fluorite-type AuIn₂ | MGGAC | calculated bandgap 0.00 eV [lab value: band gap 0 eV (a metal, no gap)]
SrScAgSSe₂ in Cmcm, (110) surface plane, 7.7 Å film | HISS | calculated bandgap 3.04 eV
ordered Sr₂Al₁.₅Ga₁.₅ in Amm2 | BLYP | calculated bandgap 0.00 eV
rhombohedral LaGaO3 in R-3c | HSE06 | calculated bandgap 5.50 eV [lab value: LaGaO3 (orthorhombic perovskite, Pnma): band gap 4.4 eV]
Hf2Pd2Au in Cmcm, (001) surface, 9.7 Å film | HSE06 | calculated bandgap 0.00 eV
V₄GeSiN₂ in P-6m2, (11-20) surface plane, 5.9 Å film | HSE12s | calculated bandgap 0.00 eV
ordered Mg₀.₅Zn₀.₅Te in I-42d, (110) surface plane, 11.1 Å film | HSE06 | calculated bandgap 2.94 eV
CdBiS₂Cl in C2/m | MS-PBEl | calculated bandgap 2.05 eV